Computed values

We ran r²SCAN on ZrS (P4/nmm) ((100) biaxial strain, ε = +2%) and found that its volume per atom is 18.3 Å^3/atom. In experiments on unstrained ZrS (P4/nmm), the volume is 19.88 Å³/atom (diffraction).

We ran PET-OMat-S (machine-learned potential) on Ir₂GeSi₂ (I4/mmm) ((001) biaxial strain, ε = +1.5%) and found that its volume per atom is 16.5 Å^3/atom.

We ran GGA-PBEsol on CrS2 (Fd-3m) (spins ferromagnetic) and found that its cell parameter a is 9.299 Å, its theoretical density is 3.837 g cm⁻³ and its mean NN distance is 2.319 Å.

We ran GGA-PBE on magnetite (Fe₃O₄) (remark: not the ground state) and found that its largest on-site spin moment is 3.876 μ_B. Experiment gives Fe3O4 (Fd-3m) an ordered moment of 3.6 μB (single crystal, for Fe, 298 K, B (octahedral) site, possibly 1.2% Ti, room temperature uncertain).